Computed values

Formula, Symmetry, Case, Method, Result
Ti6Ni16Si7, Fm-3m, "(331) face, spin polarisation off", r²SCAN, surface energy 2.47 J m-2
rocksalt-derived Mg2NbN3, C2/m, -, HSE, computed smallest valence-to-conduction band separation at the same k-point 2.16 eV; bandgap calculated with spin–orbit coupling (SOC) 1.76 eV
Sr8Ga16S31, P1, -, r²SCAN, V/N 23.9 Å³/atom
LiYSiO4, P21/c, -, an estimate of Ce³⁺'s light (r²SCAN+U ΔSCF and a learned potential's force constants), estimated Ce³⁺ Stokes shift 0.45 eV; estimated bandwidth of each component of the Ce³⁺ emission doublet at room temperature 271 meV
Cu2MgSiSe2S2, C2, -, HSE, computed energy band gap 2.49 eV
CaAl2As2O7, R32, -, DD-r²SCANH with spin-orbit coupling, computed energy band gap 7.13 eV
Hf2GaN, P63/mmc, dilute Ag solute, r²SCAN, Ag solution energy E_sol 0.71 eV; Ag dissolution enthalpy under solute-saturated conditions 0.71 eV; volume change per Ag solute atom 3.6 Å^3
Ca2PtIrO6, P21/c, -, r²SCAN, computed energy band gap 0.48 eV
Hf6Al2N, Fm-3m, -, GGA-PBEsol, formation enthalpy -0.59 eV per atom
Ba3Fe2WO9, P63mc, -, HSE, computed energy band gap 3.63 eV
SnV2O6, P42/mnm, -, r²SCAN+rVV10, total magnetic moment per atom 0.22 μ_B/atom
ordered Mg0.5Hg0.25Cd0.25S, I-42m, -, r²SCAN, crystal density 4.23 g/cm3; decomposition energy ΔEd (compound minus competing phases) 26 meV/atom; atomization energy per atom 3.16 eV per atom
Mg2Ag6Ga3, P-1, (011) face, r²SCAN, surface energy 0.86 J m-2
ScRh4Si2, Pnma, (111) face, r²SCAN, work function φ 4.03 eV
Co3Ru, Pm-3m, (111) face, r²SCAN, E_ads of H2O (r2SCAN) -0.54 eV; E_ads of NH3 (r2SCAN) -1.03 eV; E_ads(H2O) − E_ads(NH3) (r2SCAN) 0.492 eV
Cr9Pt18C, I4/mmm, spin polarisation off, r²SCAN, V/N 13.7 Å³/atom